Calculated properties

Calculations on K2W3O9 (#164) (-0.5% uniaxial deformation along [11-20]) with DFT (PBEsol) yield a volume of 12.5 Å3/atom. Calculations on Cu3FeSi4 (R3) with PET-MAD-S 1.6 (machine-learned potential) yield a volume of 12.0 Å3/atom. Calculations on NaBi (#123) (0.5 GPa) with revPBE yield a volume of 29.5 Å3/atom. With DFT (PBEsol), we obtain for Ga3P2As (#44) a volume of 20.9 Å3/atom. Calculations on ordered Sn0.5Ge0.25Si0.25 (#115) ((001) plane strained biaxially by -1%) with MACE-MPA-0 (machine-learned potential) yield a volume of 27.6 Å3/atom. In experiments on LaMnO3 (Pnma) at ambient pressure, the volume is 12.12 Å³/atom (diffraction). With CHGNet 0.3.0 (machine-learned potential), we obtain for LaMnO3 (#221) (9 GPa) a volume of 11.7 Å3/atom. Measurements on SnO2 (P42/mnm) find a volume of 11.91 Å³/atom (diffraction). With DFT (PBE), we obtain for fluorite-type SnO2 (#225) a volume of 11.2 Å3/atom. Measurements on unstrained BaHfSi3O9 (P-6c2) find a volume of 14.20 Å³/atom (diffraction). Calculations on BaHfSi3O9 (#188) ((0001) plane strained biaxially by -0.8%) with DFT (PBEsol) yield a volume of 14.0 Å3/atom. When unstrained MgAl2C2 (P-3m1) is measured, the volume is 11.49 Å³/atom (298 K, diffraction). Calculations on T2-MgAl2C2 (P-3m1) (+2.4% biaxial strain in the (0001) plane) with MACE-MPA-0+D3(BJ) (machine-learned potential) yield a volume of 11.7 Å3/atom. Calculations on CoPt2NiV4 (#6) with DFT-LDA (remark: doubtful) yield a volume of 12.5 Å3/atom. Calculations on ordered W0.5Mo0.5Co3 (#123) with DFT (PBEsol) yield a volume of 11.2 Å3/atom. With PBE+D3(BJ), we obtain for GaAl2N3 (P3m1) (+3% biaxial strain in the (0001) plane) a volume of 11.5 Å3/atom. With PBE+D3(BJ), we obtain for InB3N3P (#156) a volume of 12.6 Å3/atom. With Stillinger-Weber (force field), we obtain for ordered Cd0.5Zn0.5Te (#186) a volume of 31.0 Å3/atom. Calculations on CdSnO2 (P4/nmm) (at 1.5 GPa) with DFT (PBEsol) yield a volume of 19.1 Å3/atom. With DFT (PBE), we obtain for GeSi3 (P-4m2) a volume of 21.2 Å3/atom. With PET-OMat-S (machine-learned potential), we obtain for ordered Sc0.8In0.2N (#166) ((0001) plane strained biaxially by +1%) a volume of 12.0 Å3/atom. Calculations on TaSiC2 (#160) with PET-OMAD-S (machine-learned potential) yield a volume of 12.2 Å3/atom. When Sb (R-3m) at ambient pressure is measured, the volume is 29.99 Å³/atom (78 K, diffraction). Calculations on rhombohedral Sb (1.5 GPa) with r2SCAN meta-GGA yield a volume of 30.2 Å3/atom. Measurements on unstrained LiOH (P4/nmm) find a volume of 9.08 Å³/atom (diffraction). With r2SCAN+D3(BJ), we obtain for LiOH (#129) ((001) plane strained biaxially by +1%) a volume of 8.3 Å3/atom. With DFT (PBEsol), we obtain for ordered Sc0.75In0.25N (#166) (20 GPa) a volume of 10.6 Å3/atom. Calculations on Ga2AlNSb2 (#119) ((110) plane strained biaxially by -1%) with DFT (PBE) yield a volume of 22.7 Å3/atom. With PET-MAD-S 1.6 (machine-learned potential), we obtain for Ti3AlC2 MAX phase ((0001) plane strained biaxially by +1%) a volume of 12.9 Å3/atom. Calculations on In3GaSe4 (P3m1) with PET-OMat-S+D3(BJ) (machine-learned potential) yield a volume of 28.2 Å3/atom.